* Co1 In8 Y2 (No. 123): r2SCAN volume 22.9 A^3/atom
* γ-MnO(OH) (P21/c): r²SCAN+U volume 8.4 A^3/atom; vs experiment: volume 8.45 Å³/atom (diffraction)